First-principles data

compound & space group & system & method & remark & result & measured \\
\hline
tetragonal KGaTe$_{2}$ & I-42d & - & CAM-B3LYP & - & calculated smallest direct gap 4.404 eV & - \\
monoclinic Pd$_{4}$AuAgSn$_{4}$ & Pm & - & PBEsol & - & formation energy -0.41 eV/atom & - \\
monoclinic Ir$_{2}$Ga$_{5}$ & C2/c & under uniaxial strain of -3% in the [010] direction, other dimensions fixed & r²SCAN & - & density of states within about 0.4 eV of the Fermi level 0.168 states/eV per atom; energy relative to the unstrained cell 10.71 meV/atom; uniaxial stress, positive in tension -7.237 GPa & - \\
orthorhombic Nb$_{2}$Ru$_{5}$Co & Pmmm & - & LDA & - & density of states within about 0.2 eV of the Fermi level 1.125 states/eV per atom & - \\
YCdAsO & P4/nmm & on the lattice of YZnAsO & LDA & doubtful & electron effective mass 0.18 m_e & - \\
monoclinic Cu$_{4}$NiSi$_{2}$S$_{7}$ & C2 & - & r²SCAN & - & lattice constant a 11.60 Å; lattice constant b 5.189 Å; lattice constant c 8.168 Å; density 4.061 g/cm³; mean distance to the nearest neighbour 2.183 Å; β of the conventional cell 99.18 ° & a = 11.551 Å (on the paper's own axes) \\
NpAl3 & Pm-3m & +4.5% uniaxial strain along [110], other dimensions held & r²SCAN & not the ground state; doubtful & lowest optical phonon at the zone centre (negative if imaginary) 143.5 cm⁻¹ & - \\
rhombohedral CoNiGe$_{2}$Si$_{2}$ & R3m & +3% (0001) biaxial strain & HSE06 & - & calculated band gap 0.00 eV & - \\
CoCN2 & P63/mmc & - & mBEEF & - & volume 9.0 Å³/atom & - \\
monoclinic MgZnGeO$_{4}$ & Cm & - & AM05 & - & electron effective mass 0.28 m_e & - \\
rhombohedral Ta$_{7}$Co$_{6}$ & R-3m & -1% (0001) biaxial strain & SevenNet-l3i5 (machine-learned potential) & - & energy relative to the unstrained cell 2.857 meV/atom; mean in-plane stress, positive in tension -3.197 GPa & - \\
monoclinic Pt$_{2}$VS$_{6}$ & C2/m & using the Pt$_{2}$TaS$_{6}$ cell parameters & LDA & - & magnetic moment 0.11 μB/atom & - \\
tetragonal Ru$_{3}$Ni$_{3}$GeSi$_{5}$ & P4mm & - & r²SCAN & - & density of states within about 0.4 eV of the Fermi level 0.409 states/eV per atom & - \\
rhombohedral NiAu$_{2}$AgIn$_{2}$ & R3m & - & PBEsol & - & density of states within about 0.2 eV of the Fermi level 0.522 states/eV per atom & - \\
RbAgC2 & P42/mmc & - & PBEsol & - & lowest optical phonon at the zone centre (negative if imaginary) 31.27 cm⁻¹; onset of strong absorption (10 per μm) 2.913 eV; reflectance at 589 nm 13.63 %; refractive index at 589 nm 2.170; extinction coefficient at 589 nm 0.000; refractive index at 193 nm 1.622 & - \\
rhombohedral AuInSe$_{2}$ & R-3m & - & r²SCAN & - & formation energy -0.28 eV/atom & - \\
monoclinic Ag$_{3}$InP$_{2}$O$_{8}$ & C2/m & -1.5% (001) biaxial strain & LDA & - & hole mass (harmonic mean over directions) 2.754 m_e & - \\
hexagonal ScAl$_{3}$C$_{3}$ & P6$_{3}$/mmc & - & SCAN+rVV10 & doubtful: the gap is so narrow that the bands may be inverted & hole mass (harmonic mean over directions) 0.321 m_e & - \\
Y2TeS & R3m & - & PBEsol & - & bulk modulus 83 GPa & - \\
C30H36Br2N2S4 & P-1 & - & LDA & - & hole mass (harmonic mean over directions) 4.872 m_e & - \\
triclinic C$_{8}$H$_{6}$I$_{4}$ & P-1 & under an applied pressure of 6 GPa & LDA & - & hole mass (harmonic mean over directions) 0.761 m_e & - \\
hawleyite (CdS) & - & - & CHGNet 0.3.0 (machine-learned potential) & - & shear modulus (Hill average) 5.52 GPa; Young's modulus (Hill average) 15.87 GPa; elastic constant C11 44.43 GPa; elastic constant C12 39.89 GPa; elastic constant C44 9.87 GPa; Poisson's ratio (Hill average) 0.436 & CdS (P63mc): shear modulus = 15 GPa, Young's modulus = 45 GPa, Poisson's ratio = 0.364 (isotropic average of measured elastic constants) \\
alpha-CF$_{4}$ & C2/c & under an applied pressure of 2 GPa & HSE06+D3 & - & mean distance to the nearest neighbour 1.324 Å; shortest distance from F to its first shell of neighbours 1.323 Å; longest distance from F to its first shell of neighbours 1.324 Å & - \\
trigonal PbMnZnF$_{6}$ & P312 & using the BaMnZnF$_{6}$ cell parameters & PBEsol & - & largest spin moment on one atom 4.441 μB & - \\